First-principles data

ZnP2 (Pna21); PET-OMat-S+D3(BJ) (machine-learned potential); lowest Γ-point phonon frequency excluding acoustic modes (imaginary reported as negative) 77.61 1/cm; κl,avg (300 K) 18.57 W/(m·K); lattice thermal conductivity (κxx + κyy + κzz)/3 at 300 K with one isotope per element 19.25 W/(m·K) [experimental value: ZnP2 (P41212): thermal conductivity 14 W/(m K) (single crystal, 300 K)]